Calculations on LiAgGa2O4 [P3m1] with HSE06 yield a calculated energy band gap of 0.00 eV.
Calculations on ZrHfO4 [I-4m2] (+3% biaxial strain in the (001) plane) with HSE06@PBE yield a calculated energy band gap of 5.67 eV.
With HSE06@PBE, we obtain for Zn2MgO3 [I-4m2] ((100) in-plane biaxial strain of -0.5%) a calculated energy band gap of 3.25 eV. Measurements on Zn2MgO3 (alloy, P63mc) find a band gap of 3.99 eV (film, optical transmission).
Calculations on BiSbSe2 [P3m1] (using the BiSbTe2 cell parameters) with LAK yield a calculated energy band gap of 0.00 eV.